With DFT-PBE, we obtain for a neutral As self-interstitial (As$_{i}$) in rock-salt ScAs (space group Fm-3m, No. 225) (32-atom supercell) a DOS within ~0.4 eV of E$_F$ of 0.297 states/eV per atom.
With r2SCAN+rVV10, we obtain for TiVCo4Sn2 (space group P4/mmm) a DOS within ~0.4 eV of E$_F$ of 0.352 states/eV per atom, a spin polarisation near the Fermi level of 96.08 % and a largest local magnetic moment (spin contribution) of 1.204 μB.
Calculations on Nb substituting for Hf (site 2 of 2) in Hf3TiC4 (space group Cmmm) (16.7% Nb) with DFT-PBE yield a DOS within ~0.4 eV of E$_F$ of 0.184 states/eV per atom.
Calculations on TiFe6Ge6 (space group P6/mmm) with DFT-PBEsol yield a DOS within ~0.4 eV of E$_F$ of 0.935 states/eV per atom, a spin polarisation near the Fermi level of -19.91 % and a largest local magnetic moment (spin contribution) of 1.818 μB. In experiments on TiFe6Ge6 (P6/mmm), the ordered moment is 1.68 μB (for Fe, 2 K, powder neutron diffraction).
Calculations on a neutral vacancy on the C sublattice (VC) in ZrHfCN (space group R3m, No. 160) (28-atom supercell) with DFT-PBEsol yield a DOS within ~0.4 eV of E$_F$ of 0.261 states/eV per atom.
With DFT (LDA), we obtain for a neutral vacancy on the Hg sublattice (VHg) in Hg$_2$MgN$_2$ (space group P-3m1, No. 164) (35-atom supercell) a DOS within ~0.4 eV of E$_F$ of 0.486 states/eV per atom.
With rev-vdW-DF2, we obtain for a Se-for-Cl substitution (SeCl) in ZrWSb$_2$Cl$_2$ (space group P-6m2, No. 187) (25% Se doping) a DOS within ~0.4 eV of E$_F$ of 0.615 states/eV per atom.
Calculations on a neutral vacancy on the S sublattice (VS) (site 2 of 2) in GaNiS$_2$Br$_2$ (space group Pmm2, No. 25) (24-atom supercell) with rVV10 yield a DOS within ~0.4 eV of E$_F$ of 0.371 states/eV per atom, a spin polarisation near the Fermi level of 36.13 %, a net magnetic moment of the simulation cell (spin only) of 2.244 μB and a largest local magnetic moment (spin contribution) of 0.467 μB.
Calculations on a neutral vacancy on the C sublattice (VC) (site 2 of 3) in Ta$_4$ZrC$_5$ (space group R-3m, No. 166) (40-atom supercell) with DFT-PBEsol yield a DOS within ~0.4 eV of E$_F$ of 0.315 states/eV per atom.
With WC, we obtain for SnSi$_4$C$_3$Ge$_2$ (space group P3m1, No. 156) a DOS within ~0.4 eV of E$_F$ of 0.130 states/eV per atom.
Calculations on a Zn-for-Al substitution (ZnAl) (site 1 of 3) in Al$_3$Hf (space group C2/m, No. 12) (1/24 substitution) with DFT (LDA) yield a DOS within ~0.4 eV of E$_F$ of 0.262 states/eV per atom.
With DFT-r2SCAN, we obtain for Hf3P2S3 (space group P-62m) a DOS within ~0.4 eV of E$_F$ of 0.139 states/eV per atom and a highest Γ-point phonon frequency of the simulation cell of 402.3 cm^-1.
Calculations on a two-dimensional structure of CuSr$_2$O$_2$I$_2$ with PBE+D3(BJ) yield a DOS within ~0.4 eV of E$_F$ of 0.161 states/eV per atom.
With DFT (LDA), we obtain for Nb$_4$C$_2$PS (space group P-6m2, No. 187) (+2.4% biaxial strain in the (0001) plane) a DOS within ~0.4 eV of E$_F$ of 0.398 states/eV per atom.
Calculations on I substituting for Se (site 3 of 4) in Ta3NbSe8 (space group P-6m2) (12.5% I) with DFT (LDA) yield a DOS within ~0.4 eV of E$_F$ of 0.438 states/eV per atom.
Calculations on B substituting for C (site 2 of 6) in NbSi2C3 (space group P3m1) (16.7% B) with DFT-PBEsol yield a DOS within ~0.4 eV of E$_F$ of 0.268 states/eV per atom.